SeBr in Aea2, at 2 GPa | rev-vdW-DF2 | lattice constant a: 16.07 Å | lattice constant b: 6.336 Å | c: 4.009 Å | ρ: 5.171 g cm⁻³ | nearest-neighbor distance averaged over all atoms: 2.495 Å | shortest Br nearest-neighbour distance: 2.526 Å; vs experiment: SeBr (Aea2): a = 14.069, b = 6.744, c = 5.309 Å (diffraction, on the paper's own axes)
orthorhombic ordered Hf0.5Ti0.5N in Pmmn, orthorhombic | MACE-MPA-0 (machine-learned potential) | average volume per atom: 10.6 Å³ per atom